Simulation summary

At the r²SCAN+rVV10 level, monoclinic Na5LiBr6 in C2/m shows an electron occupation of the 4p subshell per bromine atom of 5.7 and a normalized first moment of the occupied Br 4p projected density of states about the VBM of -0.97 eV.

At the r2SCAN level, orthorhombic Ba4Ag3Ga in Pmm2 shows a shortest Ag–Ga bond length of 2.86 Å, a dNN(Ag–Ag) of 2.93 Å, a shortest Ba–Ag bond length of 3.36 Å and a shortest Ba–Ga bond length of 3.41 Å.

According to r²SCAN+rVV10, trigonal InGaThCl6 in P-31c has an energy above the ground-state hull of 115 meV/atom, a cohesive energy of 3.98 eV atom⁻¹, a density of 3.51 g/cc and a ΔEf with SOC of -1.767 eV atom⁻¹.

At the r²SCAN+rVV10 level, tetragonal BaCdSb2 in I4/mmm shows a Ba-site Vzz of 0.83 ×10²¹ V/m², an EFG asymmetry parameter η at the Ba site of 0.00, an abs(CQ) for Ba of 4.72 MHz, a highest-frequency Ba NQR line of 2.36 MHz, a Cd-site Vzz of -2.75 ×10²¹ V/m² and an EFG asymmetry parameter η at the Cd site of 0.00.

According to r2SCAN, cubic NbMn4Al in F-43m has a magnetic moment of 0.00 μ_B/atom.

At the r2SCAN level, tetragonal MoCrGa in I4mm shows a magnetic moment of 0.00 μ_B/atom.

According to r²SCAN+rVV10, the 99Ru nuclear gamma resonance (NGR) spectrum of monoclinic La6Ru2PtCl3 in C2/m has a Ru IS vs. Ru metal of 0.56 mm/s, a Ru quadrupole coupling constant of -0.52 mm/s, a Ru-site Vzz of -6.72 ×10²¹ V/m² and an EFG asymmetry parameter η at the Ru site of 0.01.

According to r2SCAN, rhombohedral Na5AuAs2 in R-3m has an energy separation between the two highest valence bands of 0.00 eV.

According to r2SCAN, CaScMg6 in P-6m2 has a stiffness coefficient c11 of 58.3 GPa, a stiffness coefficient c12 of 37.6 GPa, a stiffness coefficient c13 of 17.1 GPa, a stiffness coefficient c33 of 85.2 GPa and a stiffness coefficient c44 of 21.8 GPa.

At the r²SCAN+rVV10 level, Tl2Nb3Br9 in C2/m shows a stiffness coefficient c46 of -0.8 GPa.

At the r2SCAN level, La2YSn7 in Cmmm shows a real part of the dielectric function at 633 nm of -3.3 and an optical dielectric constant (imaginary part, 633 nm) of 22.

According to r2SCAN, tetragonal FePd9Ag2 in P4/mmm has a N(EF) of 0.84 per eV per atom.

At the r2SCAN level, hexagonal BaPt3Al2 in P6/mmm shows a heat of formation of -1.03 eV atom⁻¹.

According to r2SCAN, tetragonal TbCu4Al8 in I4/mmm has an average QTAIM charge of Tb of 1.33 e, an average QTAIM charge of Cu of -1.48 e and an average QTAIM charge of Al of 0.57 e.

According to r²SCAN+rVV10, tetragonal La2YSnN in P4/mmm has a R(450 nm) of 43 %, a R(550 nm) of 39 %, a R(633 nm) of 36 % and a R(650 nm) of 35 %.

At the r2SCAN level, Tl2O3 in R-3c shows an elastic shear modulus of 36.3 GPa, an E of 99.7 GPa, a negative ratio of transverse to axial strain of 0.37, a density of 10.5 g/cc, a hydrostatic bulk modulus of 124 GPa and a universal anisotropy of 0.44. In the lab, Tl2O3 (Ia-3) shows a density of 10.19 g/cm³ (288 to 298 K, black form) and a bulk modulus of 147 GPa (powder, equation of state).

At the r²SCAN+rVV10 level, trigonal BaCd2SbP in P3m1 shows a N(EF) of 0.005 per eV per atom.

At the r2SCAN level, monoclinic La2MoMnSi2C in Cm shows an electron occupation of the 5d subshell per lanthanum atom of 2.1, an electron occupation of the 4f subshell per lanthanum atom of 0.2, a La 4f-band center vs. EF (occupied states) of -1.91 eV, an electron occupation of the 4d subshell per molybdenum atom of 5.3, a Mo 4d-band center vs. EF (occupied states) of -2.58 eV and an electron occupation of the 3d subshell per manganese atom of 5.6.

At the r2SCAN level, BaCe2FeS5 in I4/mcm shows a Ba-site Vzz of -3.47 ×10²¹ V/m², an EFG asymmetry parameter η at the Ba site of 0.05, an abs(CQ) for Ba of 19.8 MHz, a highest-frequency Ba NQR line of 9.92 MHz, a Fe-site Vzz of 11.1 ×10²¹ V/m² and an EFG asymmetry parameter η at the Fe site of 0.28.

According to r2SCAN, tetragonal TiSiS in P4/nmm has an orbital-resolved DOS at EF for Ti 3d (eV⁻¹ per Ti atom) of 0.52, an orbital-resolved DOS at EF for Si 3p (eV⁻¹ per Si atom) of 0.056 and an orbital-resolved DOS at EF for S 3p (eV⁻¹ per S atom) of 0.043.

According to r2SCAN, TiNiSi-type MnCoSi has an absorption cross section per unit volume of a small sphere in water from 400 to 700 nm of 14 μm²/μm³ and an absorption cross section per unit volume of a small sphere in water from 700 to 1350 nm of 3.8 μm²/μm³.

According to r²SCAN+rVV10, monoclinic Tl2U2HfTe6 in C2/m has an average QTAIM charge of Tl of 0.50 e, an average QTAIM charge of U of 1.67 e, an average QTAIM charge of Hf of 1.82 e and an average QTAIM charge of Te of -1.03 e.

At the r2SCAN level, monoclinic Ba2GaSn3 in Cm shows an electron occupation of the 5p subshell per barium atom of 6.0, a Ba 5p-band center vs. EF (occupied states) of -13.93 eV, an electron occupation of the 4s subshell per gallium atom of 1.4, a Ga 4s-band center vs. EF (occupied states) of -6.07 eV, an electron occupation of the 4p subshell per gallium atom of 2.5 and a Ga 4p-band center vs. EF (occupied states) of -2.45 eV.

According to r²SCAN+rVV10, hexagonal Sr4RhCuZn2 in P-6m2 has a L* (CIELAB colour) of 80, a color coordinate a* of 1, a CIE b* of 3 and a C*ab of 3.